Simulation summary

crystal  space group  case  theory  remark  result  experiment
LaIrGe  P63/mmc  (11-20) surface, 4.3 Å film  PBEsol  -  surface energy 1.20 J m⁻²  -
CsCuF3  P4/mbm  (100) surface, 6.4 Å film  r2SCAN  -  ionisation energy 6.33 eV  -
In₃Pt₂  P3̄m1  -  HSE12s  -  density of states within about 0.4 eV of the Fermi energy 0.213 states/eV per atom  -
Ba2Cu2BiS5  C2/m  -  r2SCAN+D3(BJ)-ATM  -  heat of formation -1.27 eV/atom  -
Sn₃Ge₇Si₂  Cm  neutral V_{Ge} defect (site 2 of 7), 36-site supercell, all Δμ = 0 relative to the elemental phases  PBEsol  -  formation energy 1.35 eV  -
In3AlAs4  R-3m  Sn substituting for In (site 2 of 2), 1 in 12  r2SCAN  -  density of states within about 0.4 eV of the Fermi energy 0.423 states/eV per atom  -
Al₂Ti₆O  P3̄m1  (0001)-oriented surface, 18.5 Å slab  SevenNet-l3i5 (machine-learned potential)  -  surface energy 1.53 J m⁻²  -
Sc2FeS4  I41/amd  Cd substituting for Fe, 1 in 4  HISS  -  total spin magnetic moment of the cell 12 Bohr magnetons; maximum site-projected spin moment 3.541 Bohr magnetons  -
HgCd₂S₃  Cm  P_{S} defect (site 2 of 6), substitution level 1/18  LDA  doubtful: it includes the strain energy of another functional's geometry  substitution energy E_sub 2.30 eV  -
chalcopyrite zinc germanium arsenide  I4̄2d  Cr_{Ge} defect, substitution level 1/8  BEEF-vdW  -  total spin magnetic moment of the cell 2.002 Bohr magnetons; maximum site-projected spin moment 2.421 Bohr magnetons  -
LaSrAsSe  R3m  P_{Se} defect, substitution level 1/7  PBEsol  -  substitution energy E_sub 2.36 eV  -
Sc4PtIn3  P4/mmm  (110) surface, 9.1 Å film  r2SCAN  doubtful  density of states within about 0.2 eV of the Fermi energy 0.559 states/eV per atom  -
NiCoFe₁₀  P1̄  -  MEAM (force field)  -  polycrystalline transverse sound velocity 3.081 km s⁻¹; Debye characteristic temperature from elastic data 452.4 K  -
Ba2Rh2Zn  R-3m  (11-20) surface, 6.7 Å film  PBEsol  -  density of states within about 0.2 eV of the Fermi energy 0.797 states/eV per atom  -
chalcopyrite cadmium germanium phosphide  I4̄2d  Cu_{Ge} defect, substitution level 1/10  r2SCAN  -  theoretical widest gap in the density of states around EF 1.110 eV; theoretical HOMO-LUMO gap 0.000 eV  undoped CdGeP2 (chalcopyrite, I-42d): band gap = 1.72 eV (298 K, direct)
Li5Cu  Amm2  -  HISS  doubtful: it relaxed to a cell whose proportions differ from the given one's by over 8%  density of states within about 0.4 eV of the Fermi energy 0.327 states/eV per atom  -
Au₃AgY₂Mg₂  I4mm  -  r2SCAN  -  ρ 9.341 g/cm^3; average nearest-neighbour interatomic distance 2.926 Å; unit cell dimension a 4.874 Å; c-axis lattice parameter 13.85 Å; mean bond length at the Au site for 14-fold coordination 3.189 Å; mean bond length at the Ag site for 14-fold coordination 3.191 Å  -
rock-salt indium phosphide  -  Ir_{In} defect, 12.5% Ir-doped  PBEsol  -  density of states within about 0.4 eV of the Fermi energy 0.577 states/eV per atom  -
La2Pd6Sn  P-3  neutral La interstitial, 27-atom cell, from the pure elements  PET-MAD-S 1.6 (machine-learned potential)  -  formation energy 2.11 eV  -
InScY₆N₈  P2/m  Si_{N} defect (site 3 of 4), substitution level 1/16  PBEsol  -  substitution energy E_sub 4.92 eV  -
Li3TaO4  C2/m  -  HSE06  -  theoretical band-gap energy 4.34 eV  Li3TaO4 (alloy, Fm-3m): band gap = 4.65 eV
GaAlZr₁₀Hf₂Sb₄  Imm2  -  HSE06  -  theoretical band-gap energy 0.00 eV  -
NbSrNO₂  I4cm  (100)-oriented surface, 5.5 Å slab  HSE06  -  surface energy 1.04 J m⁻²  -
HfRb₄Te₄  I4̄2m  (110)-oriented surface, 10.5 Å slab  r2SCAN+SOC  doubtful: it includes the strain energy of another functional's geometry  surface energy 0.21 J m⁻²  -
silicon-III  -  Bi_{Si} defect, substitution level 1/64  WC  doubtful: it includes the strain energy of another functional's geometry  substitution energy E_sub 1.34 eV  -
Sc3NiC4  Immm  (100) surface, 3.4 Å film  HSE06  -  density of states within about 0.2 eV of the Fermi energy 0.298 states/eV per atom  -
orthorhombic perovskite scandium aluminate  -  Te_{Al} defect, substitution level 1/8  HSE06  -  substitution energy E_sub 11.53 eV  -
Ru₂MoHf₃  P4/mmm  (110)-oriented surface, 11.4 Å slab  HSE06  doubtful: it includes the strain energy of another functional's geometry  surface energy 2.61 J m⁻²  -
PdGd₂BaO₅  P4/mbm  K_{Ba} defect, substitution level 1/4  r2SCAN  -  total spin magnetic moment of the cell 55 Bohr magnetons; maximum site-projected spin moment 6.907 Bohr magnetons  -
Co₃Si  Cmcm  (010)-oriented surface, 3.7 Å slab  HSE06  doubtful: it includes the strain energy of another functional's geometry  surface energy 1.22 J m⁻²  -
Tl2TeS3  Pnma  Zn substituting for Tl, 1 in 8  B1WC  -  theoretical widest gap in the density of states around EF 0.474 eV; theoretical HOMO-LUMO gap 0.000 eV  undoped Tl2TeS3 (Pnma): smallest direct gap = 1.61 eV (UV/Vis/NIR absorption)
PtNiCu6  C2/m  neutral Pt-on-Cu antisite (next to 8 Cu, 3 Ni and 1 Pt), 32-atom cell  r2SCAN  -  average outward displacement of the defect's nearest neighbors 0.041 Å; maximum host-atom displacement Δr_max 0.079 Å  -